DFT results

- D019 Fe3Ga (space group No. 194): TM net spin moment 1.66 μB per atom
- Fe3 Sn1 (space group No. 194), biaxially strained by +1% in the (10-10) plane: DFT (PBEsol) net spin moment 1.65 μB per atom; vs measured: Fe3 Sn1 (P63/mmc): net moment 1.7 μB/atom (at 2 K, by SQUID magnetometry, on a single crystal)
- Cr1 Mn1 Pt6 (space group No. 123), (110) plane strained biaxially by +2%, remaining dimensions unchanged: r2SCAN meta-GGA net spin moment 0.96 μB per atom
- CrZr2NbN4 (space group I-4m2), spins alternating (101) planes: HSE06 hybrid DFT net spin moment 0.00 μB per atom